First-principles data

## monoclinic Hf₅N₅OS (space group Cm)
r²SCAN results
crystal density: 10.83 g/cc
mean nearest-neighbor separation: 2.193 Å
lattice constant a: 10.51 Å
length of lattice vector b: 3.051 Å
c lattice constant: 10.21 Å
∠(a, c) of the conventional cell: 108.9 deg

## trigonal C₃Ta₂Zr (space group P3̄m1)
WC results
electronic density of states near the Fermi level (within about 0.2 eV): 0.282 states/eV per atom

## tetragonal BaSi₂ (space group I4₁/amd)
GGA-PBEsol results
average volume per atom: 24.8 Å³ per atom
observed: BaSi2 (P-3m1): volume 25.20 Å³/atom (diffraction)

## B20 GeRh(0 0 1), 4.8 Å film
r²SCAN results
surface energy: 1.18 J m-2

## monoclinic AgAl₂Cu (space group P2/m), Ge_Al defect (next to 2 Ag, 6 Al and 4 Cu), under +2.4% of biaxial strain in the (001) plane (on the ordered crystal's own axes), 25% Ge
GGA-PBEsol results
electronic density of states near the Fermi level (within about 0.4 eV): 0.341 states/eV per atom

## trigonal Br₆MgSn₂ (space group P3̄1m), neutral V_Br defect, 27-atom cell, from the pure elements
LDA results
energy of formation: 2.80 eV

## trigonal AlAs₃Ga₂(112̄0) (space group P3m1), 4.0 Å film
GGA-PBEsol results
surface energy: 0.60 J m-2

## FeCu4Al5 (space group C2/m), (010) surface, 6.0 Å film
EAM (force field) results
surface energy: 1.15 J m-2

## ScInGa2O6 (space group R3)
GGA-PBEsol results
lattice constant a: 5.193 Å
c lattice constant: 14.04 Å

## VSiC2 (space group P3m1)
r²SCAN results
lattice constant a: 3.114 Å
c lattice constant: 10.38 Å

## orthorhombic GeO₄Sn (space group Cmmm)
r²SCAN results
maximum zone-centre phonon frequency ω_max of the modelled cell: 808.2 cm-1

## cubic BaO₆ScSrTa (space group F4̄3m), Hf_Sc defect, 1 in 4
GGA-PBEsol results
computed largest energy gap near the Fermi level: 3.072 eV
computed gap between the highest occupied and lowest unoccupied levels: 0.000 eV

## B2 ZrRu (space group Pm-3m), (110) surface, 18.3 Å film
GGA-PBEsol results
surface energy: 2.32 J m-2

## Si3Ge2C3 (space group Fmm2)
PET-OMAD-S (machine-learned potential) results
heat of formation: 0.28 eV per atom

## rhombohedral CoRh(112̄0) (space group R3̄m), 5.3 Å film
PET-OMat-S (machine-learned potential) results
surface energy: 2.31 J m-2

## monoclinic CdHgS₃SeZn₂ (space group Pm)
LDA results
heat of formation: -0.61 eV per atom

## monoclinic Al₃GaLi₄O₈ (space group C2)
LDA results
computed energy gap: 4.04 eV

## GeSi2O6 (space group C2), neutral Si-on-Ge antisite, 36-atom cell
GGA-PBE results
computed largest energy gap near the Fermi level: 4.905 eV
computed gap between the highest occupied and lowest unoccupied levels: 4.905 eV

## zircon-type O₄PY
SevenNet-l3i5 (machine-learned potential) results
elastic stiffness constant C44: 66.18 GPa
Poisson's ratio νH in the Hill approximation: 0.313
longitudinal wave velocity of the polycrystalline aggregate: 7.139 km s⁻¹
S-wave velocity of the polycrystalline material: 3.726 km s⁻¹
Debye temperature from elastic wave velocities: 537.3 K

## α-Cr(1 1 0), 4.0 Å film
RPBE results
remark: doubtful
surface energy: 3.06 J m-2
observed: Cr (Im-3m): mean surface energy 2.3 J/m² (solid at melting point)

## Ge3SiO8 (space group P2/m), neutral Si-on-Ge antisite (site 2 of 2), 48-atom cell, from the pure elements
GGA-PBE results
energy of formation: -2.88 eV

## tetragonal HfO₈Si₂Zr (space group I4̄m2), Fe_Si defect (site 2 of 2), 16.7% Fe
GGA-PBE results
remark: doubtful: the run may have ended in a false, metastable or unconverged electronic or spin state
computed largest energy gap near the Fermi level: 1.502 eV
computed gap between the highest occupied and lowest unoccupied levels: 0.106 eV

## RbO3Br (space group R3m)
SevenNet-l3i5 (machine-learned potential) results
average volume per atom: 19.8 Å³ per atom

## CdCuS2 (space group P3m1), (11-20) surface, 7.6 Å film
GGA-PBE results
work function φ: 5.68 eV

## chalcopyrite As₂MgSi(1 1 0), 4.2 Å film
r²SCAN+rVV10 results
remark: doubtful: it includes the strain energy of another functional's geometry
surface energy: 0.74 J m-2

## trigonal CsMoO₈ScW (space group P3m1)
GGA-PBE results
bulk modulus B0: 23 GPa

## orthorhombic Hf₃O₈W (space group Cmmm)
PET-OMat-S (machine-learned potential) results
average volume per atom: 12.7 Å³ per atom

## monoclinic SSe₃W₂ (space group Cm), 2D sheet, 1 layer
r²SCAN+D3(BJ) results
me*: 0.34 mₑ

## wurtzite BN(101̄0), 4.4 Å film
PET-MAD-S 1.6 (machine-learned potential) results
surface energy: -0.32 J m-2

## ilmenite-type GeMgO₃(112̄0) (space group R3̄), 9.9 Å film
GGA-PBEsol results
E_vac − E_CBM: 4.34 eV

## 2H-WS2 (space group P63/mmc), sheet, 4 layers
LDA results
E_vac − E_VBM: 5.37 eV
observed: WS2 (R3m): ionisation energy 5.74 eV (film, 1 layer)

## trigonal Ge₂Si₃Sn (space group P3m1)
SevenNet-l3i5 (machine-learned potential) results
remark: without LO-TO splitting
highest phonon wavenumber at q = 0 (without LO–TO splitting): 427 cm-1